| crystal | space group | system | measured | theory | remark | result |
|---|---|---|---|---|---|---|
| CdV2Br6 | C2/m | free-standing 2D crystal, 2 ML | - | rVV10 | not the ground state | ionization potential 4.9 eV |
| LaRuZn | P-62m | (10-10) surface, 6.0 Å film | - | r²SCAN+rVV10+SOC | - | density of states within about 0.2 eV of the Fermi level 0.499 states/eV per atom |
| (100)-oriented Mn2GdSi2 surface | I4/mmm | t_film = 7.7 Å | - | HSE03 | - | calculated band gap 0.0 eV |
| Zr5HfS2Se10 | P1 | - | - | rev-vdW-DF2 | - | energy of mixing from Zr3SSe5 and Hf3SSe5 in the P31m structure 0.237 meV/atom |
| Ni4PtFe4Mn | P4mm | - | - | SevenNet-l3i5 (machine-learned potential) | doubtful: it relaxed to a cell whose proportions differ from the given one's by over 8%; without LO-TO splitting | highest zone-center phonon frequency 441 cm⁻¹ |
| OsZnF6 | P3 | - | - | DFT-PBEsol | - | net magnetic moment 0.2 μB per atom |
| Pt3Co | R-3m | - | Co0.25Pt0.75 (Pm-3m): saturation moment per atom 0.61 μB | hybrid DFT (HSE06) | - | net magnetic moment 0.7 μB per atom |
| Pb5SnSeTe3S2 | Pm | - | - | DFT-PBEsol | - | formation energy -0.4 eV per atom |
| Ni2Co5Ru2Fe | Cm | - | - | MACE-MPA-0 (machine-learned potential) | - | shear modulus (Hill average) 98.26 GPa; Young's modulus (Hill average) 253.3 GPa; highest zone-centre vibration of the computed cell 243.2 cm⁻¹; energy of mixing from Fe3Co5Ni2 and Ru3Co5Ni2 in the Cm structure 10.43 meV/atom; Poisson's ratio (Hill average) 0.289; longitudinal speed of sound in a polycrystal 5.880 km/s |
| BaSrBiCl | Cm | - | - | HISS | doubtful | mean electron effective mass 0.25 electron masses |
| (10-10)-oriented CoW surface | R-3m | t_film = 4.6 Å | - | DFT (r2SCAN) | - | mean distance to the nearest neighbour 2.427 Å; distance between the film's outermost nuclei 3.886 Å; shortest distance between two atoms 2.355 Å |
| VRbN2 | Fd-3m | neutral vanadium vacancy (Vac_{V}), 32-atom supercell, referenced to the pure elements | - | DFT-PBEsol | doubtful | formation energy 11.4 eV |
| TlBeCl3 | C2/m | - | - | DFT-PBEsol | doubtful | hole mass (harmonic mean over directions) 1.648 m_e |
| Rb2ZrCl4Br2 | I4/m | (101) surface, 11.9 Å film | - | DFT (LDA) | doubtful: it includes the strain energy of another functional's geometry | surface energy 0.2 J/m² |
| K2NiF4-type VSr2O4 | - | - | - | hybrid DFT (HSE06) | - | largest spin moment on one atom 0.814 μB |
| Ru2NiPt | P4mm | - | - | DFT-PBEsol | - | elastic constant C44 176.3 GPa; Poisson's ratio (Hill average) 0.274; longitudinal speed of sound in a polycrystal 5.888 km/s; transverse speed of sound in a polycrystal 3.287 km/s; elastic Debye temperature 462.4 K |
| IrMoTiZr | F-43m | - | - | DFT-PBEsol | - | density of states within about 0.4 eV of the Fermi level 0.748 states/eV per atom |
| MgHfSn2 | R-3m | (10-10) surface, 4.8 Å film | - | PET-OMAD-S (machine-learned potential) | - | surface energy 0.9 J/m² |
| rock-salt YN | Fm-3m | Pb substituting for Y, 1 in 16 | - | hybrid DFT (HSE06) | doubtful: it includes the strain energy of another functional's geometry | substitution energy 6.4 eV |
| (100)-oriented WRuO5 surface | Pmma | t_film = 3.8 Å | - | DFT (r2SCAN) | - | work function 4.7 eV |
| Nb3Cu2 | I4/mmm | (110) surface, 4.6 Å film | - | DFT-PBEsol | - | work function 4.6 eV |
| (110)-oriented AlRhIrMg surface | F-43m | t_film = 8.5 Å | - | HSE12s | - | calculated band gap 0.0 eV |
| GaPdO2 | R-3m | - | - | DFT (LDA) | - | density of states within about 0.2 eV of the Fermi level 0.131 states/eV per atom |
| Ti2Hf2GeSi7 | C2 | substitutional As impurity at the Ge site (AsGe), site fraction 1/4 | - | vdW-DF3-opt2 | doubtful: it includes the strain energy of another functional's geometry | substitution energy -0.4 eV |